Computed values

1. Cu2IrCo3Ba2 (space group Pm, No. 6): r2SCAN+rVV10 magnetic moment per atom 0.6 μ_B/atom
2. PdCo8 (space group I4/mmm): vdW-DF2 magnetic moment per atom 1.5 μ_B/atom
3. FePt2Ni (space group P4/mmm), +0.5% biaxial strain in the (001) plane: r2SCAN meta-GGA magnetic moment per atom 1.3 μ_B/atom
4. AgRu2Mg3 (space group P4/mmm, No. 123): r2SCAN meta-GGA magnetic moment per atom 0.3 μ_B/atom
5. TiZr2VN4 (space group Cmmm, No. 65), using the HfZr2TiN4 cell parameters: r2SCAN meta-GGA (remark: doubtful) magnetic moment per atom 0.2 μ_B/atom
6. Sc5FeSe6 (space group P-31m): HSE06 hybrid DFT (remark: not the ground state) magnetic moment per atom 0.2 μ_B/atom
7. vanadium diselenide (space group R-3m, No. 166): rev-vdW-DF2 magnetic moment per atom 0.2 μ_B/atom
8. VFe4Pd (space group F-43m): DFT (PBEsol) (remark: doubtful) magnetic moment per atom 1.0 μ_B/atom
9. MnTe (space group F-43m): DFT-LDA magnetic moment per atom 2.4 μ_B/atom
10. Co3Fe3Ti2TaSi3 (space group Imm2, No. 44): rVV10 magnetic moment per atom 0.3 μ_B/atom
11. Al2Co3Mn (space group P4/mmm, No. 123): r2SCAN+SOC magnetic moment per atom 0.8 μ_B/atom
12. Al3Co2Ir (space group P4/mmm, No. 123): PBEsol+SOC magnetic moment per atom 0.0 μ_B/atom
13. FeNaO6Cl (space group P312, No. 149): r2SCAN meta-GGA magnetic moment per atom 0.2 μ_B/atom
14. La2FeCoO6 (space group R-3): optB88-vdW+SOC magnetic moment per atom 0.5 μ_B/atom
15. cuprous chromite (space group Cmcm, No. 63), uniaxial [100] strain of +3%: vdW-DF-cx+U magnetic moment per atom 0.0 μ_B/atom
16. Sn3Co6V2Ti (space group Immm, No. 71), pressure: 16 GPa: DFT-LDA magnetic moment per atom 0.5 μ_B/atom
17. VBaF6 (space group R-3m, No. 166): r2SCAN meta-GGA magnetic moment per atom 0.1 μ_B/atom
18. ilmenite NiTiO3: HSE06 hybrid DFT (remark: not the ground state) magnetic moment per atom 0.4 μ_B/atom; vs measured: saturation moment per atom 0.446 μB (in a saturating field, 1.5 K, pulsed-field magnetisation)
19. FeRh2In (space group R-3m), -1% biaxial strain in the (0001) plane: PBEsol+SOC (remark: not the ground state) magnetic moment per atom 0.0 μ_B/atom
20. Fe2Co (space group P-3m1): WC magnetic moment per atom 2.3 μ_B/atom
21. MoCs2OF5 (space group I4mm, No. 107), biaxial ε∥ = -3.6%, (001) plane: r2SCAN+SOC magnetic moment per atom 0.1 μ_B/atom
22. MnIrTe (space group F-43m): DFT-LDA magnetic moment per atom 1.3 μ_B/atom
23. TiFeCoSi (space group F-43m): BLYP magnetic moment per atom 0.2 μ_B/atom; vs measured: saturation moment per atom 0.3108 μB (magnetometry)
24. manganese(II) oxide (space group Cmc21, No. 36), biaxial ε∥ = -1%, (001) plane: r2SCAN0 magnetic moment per atom 0.0 μ_B/atom
25. NiFe2W (space group P4/mmm, No. 123), pressure: 7.5 GPa: DFT (PBEsol) magnetic moment per atom 0.0 μ_B/atom
26. ordered Zr0.5Ti0.5Co3Al2 (space group I4/mmm, No. 139): optB88-vdW magnetic moment per atom 0.2 μ_B/atom
27. L10 NiFe (space group P4/mmm), +1.5% biaxial strain in the (110) plane: LAK magnetic moment per atom 1.8 μ_B/atom; vs measured: unstrained Fe0.5Ni0.5 (alloy, Fm-3m): saturation moment per atom 1.56 μB (single crystal, 300 K, disordered, volume magnetization)
28. MnAgO2 (space group C2/m, No. 12), biaxial ε∥ = -1%, (100) plane: TPSS (remark: not the ground state) magnetic moment per atom 1.0 μ_B/atom
29. Au5Cr (space group Cmmm, No. 65): r2SCAN-L magnetic moment per atom 0.0 μ_B/atom
30. yttrium nickelate (space group R-3c, No. 167), using the LaNiO3 cell parameters: PBEsol+SOC magnetic moment per atom 0.1 μ_B/atom
31. Mo2TiS3Se3 (space group R3), on the lattice of Zr2TiS3Se3: MS-B86bl magnetic moment per atom 0.4 μ_B/atom
32. NbFeF6 (space group Fm-3m, No. 225), biaxial ε∥ = -0.5%, (001) plane: DFT (PBEsol) magnetic moment per atom 0.4 μ_B/atom